r2SCAN predicts that triclinic CoNi3Pt2 (No. 2) has a bulk modulus of 213 GPa.

r2SCAN predicts that orthorhombic Ni3Sn (No. 59) has a bulk modulus of 187 GPa.

r2SCAN predicts that monoclinic Ce2AlN3 (No. 15) has a bulk modulus of 130 GPa.

r2SCAN gives monoclinic MgBe2S3 (No. 9) a bulk modulus of 82 GPa.

r2SCAN predicts that cubic TcSb (No. 198) has a bulk modulus of 136 GPa.

r2SCAN+U gives dolomite calcium magnesium carbonate (No. 148) a bulk modulus of 99 GPa. In the lab, CaMg(CO3)2 (R-3) shows a bulk modulus of 94.3 GPa (dolomite, 298 K).

r2SCAN+rVV10 gives orthorhombic MoCuCd6As16 (No. 23) a bulk modulus of 53 GPa.

r2SCAN predicts that monoclinic CsAlTh2Ti2O10 (No. 14) has a bulk modulus of 93 GPa.

r2SCAN predicts that monoclinic BeCN2 (No. 14) has a bulk modulus of 192 GPa.

r2SCAN+U gives cubic perovskite BaFeO3 a bulk modulus of 149 GPa. As measured, BaFeO3 (Pm-3m) has a bulk modulus of 120 GPa (powder X-ray diffraction in a diamond-anvil cell to 50 GPa).

r2SCAN+rVV10 predicts that monoclinic SiOS (No. 5) has a bulk modulus of 18 GPa.

r2SCAN predicts that CaAl2Si2O7(OH)2·H2O (Pna21) has a bulk modulus of 129 GPa.